DFT results

| Crystal | Symmetry | System | Theory | Remark | Result | measured |
|---|---|---|---|---|---|---|
| hexagonal close-packed Al | - | shear strain of +4.5% between the [1-100] and [11-20] directions | PBEsol | without LO-TO splitting | highest optical phonon frequency at Γ 318 cm⁻¹ | - |
| W2CSi | R-3m | - | r2SCAN | - | formation energy from the elements 0.1 eV/atom | - |
| B1 Ga1 P2 | #160 | - | HSE06@PBE | - | computed bandgap 1.2 eV | - |
| B1 Ni3 | #62 | -1.2% [010] uniaxial strain | r2SCAN | - | average DOS within approximately ±0.4 eV of the Fermi level 0.841 states/eV per atom; E_strain 0.970 meV/atom; stress along the uniaxial loading direction (positive for tension) -2.778 GPa | - |
| WReO6 | P4/mmm | - | r2SCAN | - | average DOS within approximately ±0.2 eV of the Fermi level 0.164 states/eV per atom | - |
| orthorhombic PtSi | Pnma | - | WC | - | average DOS within approximately ±0.2 eV of the Fermi level 0.232 states/eV per atom | - |
| Sn2CGe | R3m | +1% uniaxial strain along [1-100] | PBEsol | - | unit cell dimension a 3.924 Å; cell parameter along the c axis 19.81 Å; density 6.114 g cm⁻³; mean NN distance 2.316 Å; shortest bond length from Sn to its first coordination sphere 2.196 Å; longest Sn–neighbour distance in the first coordination sphere 2.347 Å | - |
| Se2 V1 | #164 | - | rev-vdW-DF2 | not the ground state | average DOS within approximately ±0.2 eV of the Fermi level 0.643 states/eV per atom; mean carrier speed at the Fermi energy 3.215 10⁵ m/s; spin polarisation near the Fermi level -2.04 %; maximum site-projected spin moment 0.529 Bohr magnetons | - |
| ordered Hf0.25Zr0.75O2 | #115 | - | PBEsol | - | static dielectric constant κ 55 | - |
| magnesioferrite (MgFe2O4) | - | - | PBE+U | - | atomic volume 11 Å^3/atom | volume = 10.43 Å³/atom (diffraction) |
| ordered Hf0.75Ti0.25O2 | #115 | 16 GPa | PBE | - | relative change in volume ΔV/V0 -7.489 % | - |
| Y2GaP3 | P-6m2 | - | PBEsol | - | formation energy from the elements -0.9 eV/atom | - |
| Bi1 O3 Sc1 | #194 | - | optB88-vdW | - | computed Eg (direct) 1.568 eV | - |
| Heusler TiCo2Sn | - | 3 GPa | PBE | - | atomic volume 14 Å^3/atom | TiCo2Sn (Fm-3m) at ambient pressure: volume = 14.02 Å³/atom (diffraction) |
| Br1 F1 Na1 | #139 | - | optB88-vdW | - | computed bandgap 0.7 eV | - |
| rhombohedral FeF3 | R-3c | +3% biaxial strain in the (0001) plane | PBE | - | maximum site-projected spin moment 3.824 Bohr magnetons | unstrained FeF3 (rhombohedral, R-3c): ordered moment = 4.45 μB (for Fe, neutron diffraction) |